Relaxed structures from a DFT study of interstitial N in Bi2Te3 (R-3m)

They can include metastable forms and reference structures, such as a clean host or a free molecule. Learned potentials proposed many of the starting structures, and made any amorphous part.

A periodic cell (Bi20NTe30, charge -3), relaxed in r2SCAN+rVV10 with forces of up to 0.12 eV/Å left:
51
Lattice="-10.9873 3.8061 0 -2.1975 6.3435 -10.4599 -2.1975 -8.8809 -10.4599" pbc="T T T"
Bi -13.203 -0.086 -18.868
Bi -8.737 0.104 -18.899
Te -6.641 -1.361 -17.181
Te -10.949 -1.252 -17.159
Te -13.177 2.449 -17.178
Te -13.14 -2.53 -14.32
Te -8.767 -2.491 -14.256
Te -4.413 -2.485 -14.347
Te -10.965 1.305 -14.326
Te -6.676 1.326 -14.296
Te -13.166 5.109 -14.337
Te -8.749 5.115 -14.237
Bi -4.416 0.012 -12.605
Bi -13.17 0.051 -12.61
Bi -10.99 3.815 -12.579
Bi -6.569 -3.788 -12.501
Bi -10.979 -3.739 -12.493
Bi -8.793 0.026 -12.481
Bi -6.583 3.801 -12.464
Bi -13.207 7.594 -12.535
Te -13.239 2.532 -10.773
Te -8.785 -5.057 -10.479
Te -4.358 -5.036 -10.491
Te -11.044 -1.228 -10.497
Te -6.595 -1.22 -10.505
Te -4.385 2.48 -10.478
Te -8.889 2.586 -10.517
Te -11.003 6.305 -10.472
Te -6.51 6.359 -10.485
Te -13.167 10.061 -10.529
Bi -2.203 -6.477 -8.468
Bi -6.749 1.272 -8.46
Bi -8.768 -2.495 -8.4
Bi -4.355 4.963 -8.421
Bi -8.72 5.131 -8.421
Bi -4.03 -2.297 -8.208
Bi -11.353 1.456 -8.169
Bi -2.183 0.846 -8.094
N -2.196 -1.288 -7.479
Te -6.633 -3.806 -6.691
Te -8.847 -0.05 -6.651
Te -6.604 3.775 -6.685
Te -2.255 -4.215 -6.602
Te -4.734 0.187 -6.551
Te -2.192 3.802 -6.608
Te -10.675 3.927 -6.496
Te -2.182 -1.236 -3.83
Te -4.364 2.599 -3.759
Te -8.717 2.548 -3.741
Bi -2.162 1.299 -2.061
Bi -6.6 1.24 -1.976

A periodic cell (Bi20NTe30, charge -1), relaxed in r2SCAN+rVV10 with forces of up to 0.13 eV/Å left:
51
Lattice="-10.9873 3.8061 0 -2.1975 6.3435 -10.4599 -2.1975 -8.8809 -10.4599" pbc="T T T"
Te -4.341 -2.489 -20.319
Bi -8.754 -0.025 -18.844
Bi -13.051 -0.074 -18.72
Te -6.6 -1.29 -17.055
Te -8.802 2.492 -17.098
Te -10.851 -1.379 -17.03
Te -13.175 2.489 -17.022
Te -13.134 -2.435 -14.358
Te -13.204 5.087 -14.302
Te -4.394 -2.508 -14.207
Te -10.956 1.309 -14.222
Te -6.604 1.286 -14.23
Te -8.76 -2.551 -14.133
Bi -11.224 -3.981 -12.558
Bi -13.216 7.814 -12.615
Bi -6.6 -3.839 -12.463
Bi -8.817 -0.057 -12.467
Bi -13.178 0.016 -12.475
Bi -4.38 0.031 -12.516
Bi -6.616 3.806 -12.529
Bi -11.021 3.869 -12.532
Te -2.203 -1.265 -10.457
Te -8.818 2.569 -10.477
Te -4.399 2.592 -10.45
Te -6.53 6.344 -10.469
Te -11.035 6.41 -10.467
Te -8.809 -5.122 -10.407
Te -4.33 -5.122 -10.406
Te -11.005 -1.298 -10.414
Te -6.592 -1.288 -10.415
Bi -8.787 5.075 -8.464
Bi -8.798 -2.566 -8.379
Bi -4.401 -2.552 -8.398
Bi -11.005 1.258 -8.393
Bi -6.617 1.278 -8.447
Bi -2.206 1.29 -8.401
Bi -4.474 5.021 -8.308
Bi -2.195 -6.208 -8.228
Te -8.821 -0.052 -6.67
Te -4.455 -0.004 -6.684
Te -6.731 3.729 -6.672
Te -10.995 3.806 -6.677
Te -2.233 3.745 -6.59
Te -2.214 -3.698 -6.517
Te -2.238 -1.253 -3.962
Te -8.729 2.483 -3.881
Te -6.582 -1.216 -3.8
Te -4.384 2.594 -3.794
Bi -1.997 1.14 -2.15
Bi -6.539 1.292 -2.035
N -11.029 3.776 -1.46

A periodic cell (Bi20NTe30, charge +1), relaxed in r2SCAN+rVV10 with forces of up to 0.21 eV/Å left:
51
Lattice="-10.9873 3.8061 0 -2.1975 6.3435 -10.4599 -2.1975 -8.8809 -10.4599" pbc="T T T"
Bi -8.875 -0.076 -18.915
Bi -13.162 -0.033 -18.901
Te -6.638 -1.312 -17.186
Te -13.3 2.521 -17.206
Te -11.022 -1.338 -17.146
Te -8.802 -2.477 -14.372
Te -13.169 -2.489 -14.342
Te -4.41 -2.478 -14.324
Te -11.004 1.336 -14.334
Te -6.573 1.316 -14.297
Te -13.153 5.073 -14.276
Te -8.745 5.061 -14.226
Bi -8.846 0.021 -12.651
Bi -10.994 -3.751 -12.587
Bi -6.63 -3.785 -12.606
Bi -13.215 0.046 -12.561
Bi -13.157 7.511 -12.565
Bi -4.413 -0.015 -12.53
Bi -10.972 3.76 -12.494
Bi -6.572 3.757 -12.455
Te -4.476 -5.214 -10.699
Te -2.209 -8.84 -10.453
Te -8.812 -5.067 -10.521
Te -6.658 -1.257 -10.528
Te -2.248 -1.318 -10.488
Te -11.035 -1.25 -10.531
Te -6.551 6.317 -10.501
Te -8.698 2.455 -10.406
Te -4.347 2.494 -10.419
Te -10.978 6.298 -10.447
Bi -4.613 -2.804 -8.778
Bi -2.28 -6.51 -8.632
Bi -8.886 -2.575 -8.471
Bi -8.77 5.017 -8.455
Bi -11.027 1.282 -8.356
Bi -4.431 5.012 -8.419
Bi -6.528 1.189 -8.279
Bi -2.171 1.281 -8.249
N -3.67 -1.736 -7.068
Te -6.687 -3.878 -6.769
Te -8.838 -0.085 -6.659
Te -6.608 3.719 -6.656
Te -2.185 3.817 -6.652
Te -10.906 3.771 -6.629
Te -2.468 -3.305 -6.544
Te -4.125 0.065 -6.16
Te -4.402 2.543 -3.891
Te -2.127 -1.292 -3.818
Te -8.766 2.544 -3.805
Bi -2.207 1.251 -2.182
Bi -6.602 1.229 -2.061

A periodic cell (Bi20NTe30, charge +3), relaxed in r2SCAN+rVV10 with forces of up to 0.15 eV/Å left:
51
Lattice="-10.9873 3.8061 0 -2.1975 6.3435 -10.4599 -2.1975 -8.8809 -10.4599" pbc="T T T"
Bi -8.855 -0.102 -18.918
Bi -13.137 -0.039 -18.909
Te -6.623 -1.332 -17.17
Te -13.276 2.472 -17.175
Te -10.999 -1.337 -17.144
Te -8.81 -2.497 -14.392
Te -10.996 1.319 -14.37
Te -13.17 -2.495 -14.348
Te -4.391 -2.483 -14.326
Te -6.617 1.278 -14.255
Te -13.176 5.059 -14.299
Te -8.78 5.046 -14.245
Bi -8.91 -0.02 -12.66
Bi -10.987 -3.765 -12.567
Bi -6.647 -3.768 -12.649
Bi -13.188 0.054 -12.577
Bi -13.091 7.461 -12.555
Bi -4.415 -0.018 -12.511
Bi -6.656 3.704 -12.453
Bi -10.99 3.756 -12.532
Te -4.428 -5.207 -10.663
Te -2.204 -8.863 -10.46
Te -8.793 -5.072 -10.53
Te -2.261 -1.353 -10.458
Te -11.031 -1.28 -10.509
Te -6.676 -1.312 -10.548
Te -10.935 6.321 -10.517
Te -6.528 6.326 -10.531
Te -8.766 2.444 -10.386
Te -4.365 2.482 -10.439
Bi -4.717 -2.782 -8.814
Bi -2.22 -6.587 -8.607
Bi -8.903 -2.601 -8.46
Bi -2.105 1.316 -8.382
Bi -4.413 5.022 -8.422
Bi -8.691 5.064 -8.446
Bi -6.552 1.228 -8.312
Bi -10.964 1.357 -8.272
N -3.922 -1.841 -6.861
Te -6.677 -3.916 -6.765
Te -6.596 3.719 -6.653
Te -2.174 3.796 -6.685
Te -10.851 3.86 -6.651
Te -8.805 -0.093 -6.647
Te -4.141 0.153 -6.347
Te -2.417 -3.005 -6.195
Te -4.381 2.524 -3.941
Te -2.156 -1.323 -3.838
Te -8.772 2.529 -3.819
Bi -2.222 1.367 -2.191
Bi -6.58 1.239 -2.098

A periodic cell (Bi20NTe30, charge +3, atomic moments summing to 1.3 μB), relaxed in r2SCAN+rVV10 with forces of up to 0.26 eV/Å left:
51
Lattice="-10.9873 3.8061 0 -2.1975 6.3435 -10.4599 -2.1975 -8.8809 -10.4599" pbc="T T T"
Bi -8.851 -0.083 -18.887
Bi -13.136 -0.027 -18.886
Te -6.616 -1.319 -17.163
Te -13.275 2.49 -17.179
Te -11.011 -1.339 -17.12
Te -8.802 -2.507 -14.382
Te -11.011 1.317 -14.369
Te -13.181 -2.516 -14.335
Te -4.403 -2.491 -14.326
Te -6.593 1.291 -14.278
Te -13.192 5.077 -14.305
Te -8.781 5.051 -14.236
Bi -8.882 -0.012 -12.682
Bi -10.982 -3.769 -12.567
Bi -6.626 -3.78 -12.621
Bi -13.204 0.021 -12.596
Bi -13.148 7.498 -12.572
Bi -4.426 -0.013 -12.525
Bi -11.012 3.767 -12.54
Bi -6.604 3.755 -12.468
Te -4.459 -5.215 -10.664
Te -8.799 -5.069 -10.514
Te -11.021 -1.267 -10.514
Te -6.66 -1.286 -10.523
Te -2.246 -1.329 -10.461
Te -10.969 6.302 -10.477
Te -6.572 6.304 -10.499
Te -2.202 -8.857 -10.44
Te -8.732 2.439 -10.378
Te -4.368 2.494 -10.441
Bi -4.653 -2.792 -8.82
Bi -2.236 -6.55 -8.615
Bi -8.881 -2.582 -8.452
Bi -10.976 1.332 -8.371
Bi -2.106 1.307 -8.392
Bi -4.413 5.021 -8.398
Bi -8.724 5.052 -8.431
Bi -6.546 1.226 -8.307
N -3.78 -1.752 -6.984
Te -6.667 -3.889 -6.748
Te -8.82 -0.074 -6.66
Te -10.91 3.801 -6.662
Te -2.17 3.787 -6.681
Te -6.603 3.722 -6.645
Te -2.453 -3.18 -6.386
Te -4.13 0.134 -6.223
Te -4.388 2.533 -3.906
Te -2.16 -1.288 -3.812
Te -8.778 2.538 -3.813
Bi -2.214 1.285 -2.161
Bi -6.587 1.245 -2.086

A periodic cell (Bi20NTe30, charge +5), relaxed in r2SCAN+rVV10 with forces of up to 0.17 eV/Å left:
51
Lattice="-10.9873 3.8061 0 -2.1975 6.3435 -10.4599 -2.1975 -8.8809 -10.4599" pbc="T T T"
N -14.831 1.53 -19.928
Bi -8.758 -0.035 -18.912
Bi -13.192 0.097 -18.836
Te -6.615 -1.363 -17.051
Te -10.95 -1.253 -17.119
Te -13.083 2.557 -16.971
Te -13.115 4.984 -14.442
Te -4.379 -2.518 -14.308
Te -13.052 -2.391 -14.335
Te -6.651 1.201 -14.289
Te -10.883 1.354 -14.253
Te -8.815 -2.528 -14.181
Bi -13.22 7.468 -12.925
Bi -6.66 3.727 -12.68
Bi -4.408 -0.04 -12.585
Bi -13.11 0.074 -12.577
Bi -6.563 -3.753 -12.463
Bi -8.823 0.023 -12.458
Bi -10.951 3.824 -12.536
Bi -10.92 -3.71 -12.448
Te -4.287 -5.219 -10.574
Te -4.391 2.582 -10.594
Te -6.541 6.374 -10.553
Te -8.772 -5.091 -10.461
Te -11.01 -1.31 -10.454
Te -13.173 2.588 -10.471
Te -8.778 2.605 -10.522
Te -11.053 6.548 -10.467
Te -6.523 -1.266 -10.446
Te -3.125 5.682 -10.381
Bi -2.212 1.297 -8.548
Bi -8.835 5.205 -8.473
Bi -2.038 -6.721 -8.381
Bi -8.738 -2.578 -8.401
Bi -6.672 1.257 -8.421
Bi -10.951 1.398 -8.412
Bi -4.414 -2.402 -8.332
Bi -4.583 4.867 -7.843
Te -11.007 3.897 -6.762
Te -6.55 -3.847 -6.677
Te -8.8 -0.047 -6.696
Te -4.448 0.054 -6.696
Te -2.162 3.736 -6.583
Te -2.178 -3.537 -6.387
Te -6.984 3.608 -6.429
Te -2.221 -1.645 -4.359
Te -6.6 -1.225 -3.886
Te -8.72 2.601 -3.932
Te -4.372 2.645 -3.851
Bi -2.172 1.587 -2.18
Bi -6.529 1.247 -2.105

A periodic cell (Bi20NTe30, atomic moments summing to 0.6 μB), relaxed in r2SCAN+rVV10 with forces of up to 0.28 eV/Å left:
51
Lattice="-10.9873 3.8061 0 -2.1975 6.3435 -10.4599 -2.1975 -8.8809 -10.4599" pbc="T T T"
Te -4.358 -2.528 -20.309
Bi -8.737 -0.009 -18.876
Bi -13.039 -0.094 -18.685
Te -6.602 -1.286 -17.079
Te -8.793 2.495 -17.104
Te -10.84 -1.373 -17.036
Te -13.169 2.486 -17.007
Te -13.14 -2.427 -14.371
Te -13.202 5.109 -14.291
Te -8.757 -2.544 -14.173
Te -4.404 -2.497 -14.216
Te -10.949 1.317 -14.229
Te -6.599 1.286 -14.247
Bi -11.187 -3.909 -12.58
Bi -13.244 7.816 -12.615
Bi -6.588 -3.847 -12.462
Bi -13.172 0.032 -12.487
Bi -8.808 -0.047 -12.484
Bi -4.385 0.033 -12.522
Bi -6.619 3.804 -12.54
Bi -11.02 3.862 -12.532
Te -2.203 -1.264 -10.461
Te -8.809 2.569 -10.477
Te -6.515 6.343 -10.473
Te -8.838 -5.109 -10.418
Te -4.315 -5.138 -10.426
Te -11.004 -1.294 -10.432
Te -6.593 -1.295 -10.422
Te -4.399 2.584 -10.438
Te -11.021 6.405 -10.443
Bi -8.799 5.066 -8.472
Bi -8.794 -2.569 -8.37
Bi -4.396 -2.549 -8.397
Bi -6.628 1.244 -8.447
Bi -11.003 1.261 -8.397
Bi -2.212 1.28 -8.397
Bi -4.508 4.96 -8.275
Bi -2.159 -6.205 -8.222
Te -8.828 -0.048 -6.664
Te -4.456 -0.022 -6.684
Te -10.986 3.796 -6.675
Te -6.745 3.701 -6.627
Te -2.237 3.736 -6.579
Te -2.207 -3.697 -6.518
Te -2.234 -1.241 -3.964
Te -8.735 2.507 -3.853
Te -6.588 -1.216 -3.799
Te -4.384 2.574 -3.795
Bi -2.034 1.182 -2.175
Bi -6.556 1.275 -2.004
N -11.031 3.817 -1.421

A periodic cell (Bi20NTe30, charge +2, atomic moments summing to 0.6 μB), relaxed in r2SCAN+rVV10 with forces of up to 0.22 eV/Å left:
51
Lattice="-10.9873 3.8061 0 -2.1975 6.3435 -10.4599 -2.1975 -8.8809 -10.4599" pbc="T T T"
Bi -8.865 -0.083 -18.902
Bi -13.149 -0.028 -18.898
Te -6.629 -1.32 -17.166
Te -8.891 2.438 -17.21
Te -13.289 2.497 -17.181
Te -11.016 -1.34 -17.136
Te -8.801 -2.492 -14.373
Te -13.169 -2.492 -14.337
Te -4.399 -2.484 -14.315
Te -11.001 1.329 -14.346
Te -6.587 1.299 -14.276
Te -13.177 5.077 -14.291
Te -8.774 5.054 -14.235
Bi -10.985 -3.76 -12.57
Bi -6.631 -3.788 -12.623
Bi -13.201 0.033 -12.571
Bi -8.87 -0.004 -12.643
Bi -13.147 7.513 -12.586
Bi -4.423 -0.012 -12.513
Bi -10.994 3.767 -12.515
Bi -6.597 3.753 -12.468
Te -4.453 -5.207 -10.672
Te -8.8 -5.066 -10.519
Te -11.029 -1.261 -10.517
Te -6.665 -1.277 -10.526
Te -10.948 6.327 -10.488
Te -6.549 6.323 -10.512
Te -2.201 -8.844 -10.446
Te -2.256 -1.322 -10.446
Te -8.714 2.458 -10.401
Te -4.357 2.495 -10.436
Bi -4.666 -2.81 -8.783
Bi -2.256 -6.536 -8.607
Bi -8.89 -2.585 -8.456
Bi -8.725 5.05 -8.455
Bi -2.099 1.299 -8.369
Bi -4.418 5.021 -8.413
Bi -6.544 1.213 -8.308
Bi -10.995 1.319 -8.335
N -3.877 -1.845 -6.899
Te -8.82 -0.084 -6.654
Te -6.599 3.725 -6.655
Te -10.885 3.809 -6.656
Te -2.179 3.798 -6.676
Te -2.441 -3.239 -6.464
Te -4.085 0.109 -6.279
Te -4.387 2.536 -3.916
Te -2.147 -1.281 -3.824
Te -8.77 2.549 -3.819
Bi -2.212 1.273 -2.18
Bi -6.59 1.242 -2.093

A periodic cell (Bi20NTe30, charge +4, atomic moments summing to 0.6 μB), relaxed in r2SCAN+rVV10 with forces of up to 0.22 eV/Å left:
51
Lattice="-10.9873 3.8061 0 -2.1975 6.3435 -10.4599 -2.1975 -8.8809 -10.4599" pbc="T T T"
Bi -8.842 -0.094 -18.899
Bi -13.12 -0.03 -18.903
Te -6.607 -1.324 -17.166
Te -8.863 2.429 -17.204
Te -13.269 2.467 -17.177
Te -11 -1.341 -17.126
Te -13.173 -2.509 -14.362
Te -8.803 -2.513 -14.404
Te -11.002 1.314 -14.396
Te -4.392 -2.492 -14.338
Te -13.193 5.059 -14.306
Te -6.609 1.264 -14.246
Te -8.804 5.019 -14.234
Bi -8.921 -0.035 -12.695
Bi -10.979 -3.781 -12.579
Bi -6.637 -3.759 -12.648
Bi -13.186 0.04 -12.614
Bi -4.417 -0.023 -12.51
Bi -11.017 3.753 -12.545
Bi -13.085 7.453 -12.541
Bi -6.657 3.709 -12.439
Te -4.434 -5.211 -10.662
Te -2.2 -8.871 -10.459
Te -8.79 -5.075 -10.531
Te -11.018 -1.294 -10.515
Te -6.667 -1.316 -10.527
Te -10.955 6.307 -10.518
Te -6.548 6.308 -10.522
Te -2.267 -1.377 -10.445
Te -8.783 2.423 -10.365
Te -4.371 2.479 -10.447
Bi -4.701 -2.771 -8.827
Bi -2.208 -6.589 -8.62
Bi -8.89 -2.598 -8.452
Bi -2.095 1.315 -8.419
Bi -4.399 5.029 -8.408
Bi -8.681 5.066 -8.417
Bi -6.554 1.245 -8.318
Bi -10.944 1.345 -8.326
N -3.872 -1.743 -6.924
Te -8.799 -0.087 -6.654
Te -10.883 3.826 -6.671
Te -2.154 3.78 -6.704
Te -6.595 3.731 -6.646
Te -4.169 0.207 -6.299
Te -2.47 -2.954 -6.122
Te -4.385 2.534 -3.927
Te -2.181 -1.314 -3.81
Te -8.775 2.518 -3.822
Bi -2.215 1.393 -2.176
Bi -6.577 1.234 -2.098

A periodic cell (Bi20NTe30, charge +3), relaxed in r2SCAN+rVV10 with forces of up to 0.23 eV/Å left:
51
Lattice="-10.9873 3.8061 0 -2.1975 6.3435 -10.4599 -2.1975 -8.8809 -10.4599" pbc="T T T"
Bi -13.242 0.121 -18.871
Bi -8.793 0 -18.823
Te -11.037 -1.395 -17.269
Te -6.624 -1.269 -17.155
Te -13.224 2.55 -17.139
Te -13.037 -2.57 -14.876
Te -11.217 0.607 -14.49
Te -8.757 -2.54 -14.349
Te -6.618 1.337 -14.336
Te -13.161 5.147 -14.271
Te -8.811 5.105 -14.281
Te -4.392 -2.434 -14.241
N -12.306 -0.982 -13.779
Bi -10.974 -3.838 -12.615
Bi -6.615 -3.779 -12.585
Bi -8.783 -0.075 -12.606
Bi -4.456 0.116 -12.56
Bi -13.24 7.669 -12.585
Bi -6.616 3.82 -12.537
Bi -11.004 4.033 -12.375
Bi -13.392 0.268 -12.182
Te -8.889 -5.01 -10.588
Te -6.515 6.402 -10.559
Te -4.464 -5.069 -10.502
Te -13.181 -5.043 -10.496
Te -6.625 -1.243 -10.524
Te -11.044 -1.142 -10.484
Te -8.797 2.498 -10.524
Te -4.401 2.58 -10.476
Te -10.99 6.338 -10.547
Te -2.252 -1.066 -10.316
Bi -2.235 -6.322 -8.465
Bi -8.816 -2.475 -8.469
Bi -8.764 4.971 -8.512
Bi -11.029 1.232 -8.421
Bi -6.603 1.266 -8.431
Bi -4.415 5.099 -8.435
Bi -4.41 -2.504 -8.336
Bi -2.226 1.332 -8.312
Te -2.239 -3.85 -6.66
Te -6.707 -3.822 -6.696
Te -8.826 -0.024 -6.677
Te -6.608 3.782 -6.693
Te -4.452 -0.002 -6.617
Te -11.001 3.83 -6.638
Te -2.188 3.873 -6.583
Te -2.209 -1.22 -3.899
Te -4.372 2.607 -3.888
Te -8.754 2.583 -3.843
Bi -2.197 1.263 -2.19
Bi -6.561 1.313 -2.135

A periodic cell (Bi20NTe30, charge +2, atomic moments summing to 0.6 μB), relaxed in r2SCAN+rVV10 with forces of up to 0.19 eV/Å left:
51
Lattice="-10.9873 3.8061 0 -2.1975 6.3435 -10.4599 -2.1975 -8.8809 -10.4599" pbc="T T T"
Bi -13.201 -0.143 -18.904
Bi -8.801 -0.013 -18.851
Te -13.221 2.42 -17.167
Te -11.013 -1.327 -17.105
Te -6.624 -1.244 -17.051
Te -12.855 4.741 -15.001
Te -13.173 -2.48 -14.257
Te -8.771 -2.527 -14.279
Te -4.314 -2.341 -14.25
Te -8.755 5.105 -14.251
Te -10.921 1.268 -14.249
Te -6.567 1.356 -14.247
N -13.772 5.449 -13.424
Bi -10.998 -3.804 -12.527
Bi -6.563 -3.744 -12.528
Bi -13.182 0.027 -12.512
Bi -8.765 -0.042 -12.533
Bi -4.392 0.205 -12.458
Bi -6.579 3.876 -12.51
Bi -10.83 3.689 -12.412
Bi -13.269 7.585 -12.406
Te -8.777 -5.072 -10.468
Te -10.991 -1.289 -10.48
Te -8.808 2.534 -10.51
Te -10.984 6.314 -10.451
Te -2.208 6.28 -10.469
Te -4.392 -5.07 -10.447
Te -6.596 -1.272 -10.427
Te -2.213 -1.228 -10.445
Te -4.42 2.629 -10.352
Te -6.591 6.351 -10.43
Bi -8.793 -2.616 -8.479
Bi -2.226 -6.353 -8.409
Bi -4.422 -2.584 -8.421
Bi -11.034 1.276 -8.431
Bi -8.779 5.064 -8.367
Bi -2.183 1.25 -8.344
Bi -6.462 1.272 -8.309
Bi -4.397 5.139 -8.292
Te -2.201 -3.869 -6.663
Te -6.629 -3.841 -6.657
Te -8.813 -0.011 -6.695
Te -4.398 -0.06 -6.613
Te -11.008 3.748 -6.632
Te -6.626 3.745 -6.594
Te -2.206 3.781 -6.605
Te -2.171 -1.222 -3.783
Te -8.84 2.494 -3.765
Te -4.37 2.604 -3.805
Bi -6.575 1.282 -2.067
Bi -2.206 1.294 -2.062

A periodic cell (Bi20NTe30, charge +1), relaxed in r2SCAN+rVV10 with forces of up to 0.13 eV/Å left:
51
Lattice="-10.9873 3.8061 0 -2.1975 6.3435 -10.4599 -2.1975 -8.8809 -10.4599" pbc="T T T"
Te -4.414 -2.513 -20.891
Bi -13.174 -0.034 -18.865
Bi -8.808 0.008 -18.882
Te -6.593 -1.272 -17.161
Te -13.238 2.5 -17.172
Te -11.021 -1.306 -17.087
Te -8.759 -2.495 -14.361
Te -13.196 -2.52 -14.334
Te -4.413 -2.481 -14.297
Te -6.544 1.345 -14.277
Te -10.993 1.351 -14.315
Te -13.203 5.104 -14.318
Te -8.776 5.095 -14.241
Bi -10.999 -3.833 -12.67
Bi -8.795 -0.01 -12.622
Bi -13.169 7.521 -12.557
Bi -6.621 -3.791 -12.535
Bi -4.41 -0.019 -12.53
Bi -13.193 0.099 -12.534
Bi -11.005 3.808 -12.542
Bi -6.593 3.802 -12.506
Te -10.997 -1.447 -10.689
Te -8.82 -5.089 -10.482
Te -2.214 -1.318 -10.534
Te -6.638 -1.239 -10.504
Te -8.829 2.577 -10.478
Te -4.425 -5.019 -10.445
Te -4.356 2.521 -10.403
Te -11.04 6.328 -10.425
Te -6.686 6.309 -10.385
Bi -10.919 1.037 -8.745
Bi -2.211 -6.54 -8.6
Bi -8.784 -2.59 -8.44
Bi -4.428 -2.449 -8.391
Bi -6.629 1.264 -8.443
Bi -4.489 5.034 -8.401
Bi -8.868 5.051 -8.302
Bi -2.198 1.306 -8.173
N -12.018 2.276 -7.238
Te -8.857 -0.058 -6.751
Te -6.617 -3.823 -6.658
Te -2.07 -3.207 -6.557
Te -4.516 0.015 -6.623
Te -6.654 3.739 -6.64
Te -2.274 3.829 -6.625
Te -11.251 3.882 -6.119
Te -8.789 2.45 -3.881
Te -4.419 2.578 -3.786
Te -2.195 -1.141 -3.675
Bi -6.647 1.239 -2.034
Bi -2.243 1.38 -2.005

A periodic cell (Bi20NTe30, atomic moments summing to 0.7 μB), relaxed in r2SCAN+rVV10:
51
Lattice="-10.9873 3.8061 0 -2.1975 6.3435 -10.4599 -2.1975 -8.8809 -10.4599" pbc="T T T"
Te -4.397 -2.563 -20.862
Bi -13.168 -0.01 -18.852
Bi -8.827 0.013 -18.909
Te -6.617 -1.268 -17.188
Te -10.961 -1.304 -17.064
Te -13.219 2.502 -17.127
Te -8.597 -2.894 -14.786
Te -4.356 -2.463 -14.311
Te -13.182 5.144 -14.268
Te -13.196 -2.445 -14.233
Te -6.671 1.234 -14.223
Te -10.995 1.355 -14.232
N -9.527 -2.05 -13.235
Bi -6.566 -3.881 -12.718
Bi -4.431 0.03 -12.518
Bi -13.224 0.082 -12.529
Bi -11.014 3.847 -12.522
Bi -6.624 3.79 -12.527
Bi -13.149 7.669 -12.534
Bi -10.997 -3.517 -12.389
Bi -8.955 -0.045 -12.363
Te -4.413 -5.079 -10.484
Te -8.799 -5.032 -10.477
Te -6.614 -1.311 -10.496
Te -4.391 2.529 -10.471
Te -6.602 6.33 -10.456
Te -2.209 -1.238 -10.437
Te -8.807 2.559 -10.423
Te -10.979 6.36 -10.446
Te -11.058 -1.126 -10.325
Bi -6.612 1.168 -8.501
Bi -4.396 5.036 -8.451
Bi -2.225 -6.331 -8.385
Bi -4.421 -2.556 -8.417
Bi -8.811 -2.531 -8.375
Bi -2.206 1.271 -8.382
Bi -8.79 5.072 -8.367
Bi -11.019 1.339 -8.296
Te -6.63 -3.838 -6.655
Te -4.434 -0.054 -6.679
Te -6.605 3.675 -6.721
Te -2.223 3.786 -6.653
Te -2.264 -3.843 -6.626
Te -8.809 -0.013 -6.63
Te -11.02 3.838 -6.573
Te -6.584 -1.206 -3.793
Te -2.184 -1.241 -3.796
Te -4.317 2.479 -3.829
Te -8.744 2.715 -3.745
Bi -2.167 1.248 -2.02
Bi -6.612 1.317 -2.033

A periodic cell (Bi20NTe30, atomic moments summing to 0.7 μB), relaxed in r2SCAN+rVV10 with forces of up to 0.30 eV/Å left:
51
Lattice="-10.9873 3.8061 0 -2.1975 6.3435 -10.4599 -2.1975 -8.8809 -10.4599" pbc="T T T"
Bi -13.129 -0.01 -18.887
Bi -8.724 0.017 -18.887
Te -6.483 -1.202 -17.182
Te -13.143 2.481 -17.162
Te -10.956 -1.29 -17.137
Te -8.78 2.505 -17.09
Te -13.135 -2.484 -14.304
Te -8.688 -2.464 -14.314
Te -4.321 -2.478 -14.279
Te -10.907 1.33 -14.265
Te -13.168 5.116 -14.331
Te -6.535 1.306 -14.216
Bi -10.925 -3.832 -12.644
Bi -13.125 0.024 -12.555
Bi -13.169 7.646 -12.572
Bi -6.533 -3.766 -12.519
Bi -8.73 0.007 -12.543
Bi -4.33 0.017 -12.496
Bi -10.977 3.836 -12.537
Bi -6.577 3.867 -12.482
Te -10.876 -1.379 -10.605
Te -8.748 -5.072 -10.503
Te -4.338 -5.02 -10.478
Te -13.152 2.54 -10.461
Te -8.789 2.566 -10.498
Te -4.374 2.575 -10.473
Te -10.966 6.361 -10.489
Te -6.577 6.386 -10.473
Te -6.508 -1.256 -10.422
Bi -2.005 -6.311 -8.567
Bi -11.005 1.023 -8.531
Bi -6.619 1.314 -8.462
Bi -8.714 -2.579 -8.414
Bi -2.155 1.273 -8.436
Bi -8.802 5.059 -8.4
Bi -4.35 5.114 -8.424
Bi -4.322 -2.421 -8.164
N -12.629 -0.425 -7.837
Te -8.786 -0.071 -6.695
Te -11.007 3.692 -6.719
Te -6.584 3.812 -6.683
Te -2.178 3.786 -6.685
Te -4.457 0.103 -6.64
Te -2.29 -3.403 -6.105
Te -8.742 2.543 -3.9
Te -6.543 -1.218 -3.823
Te -4.332 2.624 -3.806
Te -2.185 -1.134 -3.748
Bi -6.566 1.3 -2.101
Bi -2.163 1.419 -1.968
Te -10.941 3.791 -0.084

A periodic cell (Bi20NTe30, charge -1), relaxed in r2SCAN+rVV10 with forces of up to 0.12 eV/Å left:
51
Lattice="-10.9873 3.8061 0 -2.1975 6.3435 -10.4599 -2.1975 -8.8809 -10.4599" pbc="T T T"
Bi -8.809 -0.077 -18.879
Bi -13.148 -0.027 -18.914
Te -8.844 2.424 -17.167
Te -13.226 2.501 -17.168
Te -10.992 -1.348 -17.127
Te -6.604 -1.345 -17.144
Te -13.137 -2.515 -14.277
Te -8.781 -2.542 -14.349
Te -4.369 -2.518 -14.312
Te -11.008 1.328 -14.305
Te -6.563 1.292 -14.323
Te -13.15 5.081 -14.289
Te -8.726 5.083 -14.264
Bi -10.973 -3.833 -12.553
Bi -6.591 -3.829 -12.596
Bi -8.798 0 -12.609
Bi -4.381 -0.001 -12.568
Bi -13.186 0.041 -12.502
Bi -10.97 3.782 -12.521
Bi -6.521 3.767 -12.506
Bi -13.157 7.552 -12.497
Te -6.652 -1.351 -10.651
Te -4.422 -5.169 -10.585
Te -8.753 -5.099 -10.498
Te -10.987 -1.276 -10.502
Te -2.231 -1.289 -10.487
Te -8.758 2.477 -10.517
Te -4.347 2.457 -10.45
Te -6.537 6.279 -10.473
Te -13.144 10.123 -10.456
Te -10.944 6.295 -10.423
Bi -4.552 -2.604 -8.565
Bi -2.222 -6.35 -8.452
Bi -6.492 0.91 -8.475
Bi -10.996 1.236 -8.453
Bi -8.825 -2.597 -8.438
Bi -8.729 4.994 -8.388
Bi -4.415 4.986 -8.396
Bi -2.161 1.286 -8.147
N -5.152 -0.677 -7.696
Te -2.292 -3.787 -6.743
Te -8.842 -0.09 -6.707
Te -6.586 3.659 -6.712
Te -10.903 3.711 -6.619
Te -2.13 3.836 -6.618
Te -4.244 0.321 -6.159
Te -2.089 -1.335 -3.807
Te -8.731 2.508 -3.791
Te -4.323 2.517 -3.791
Bi -2.143 1.241 -2.063
Bi -6.6 1.183 -2.014
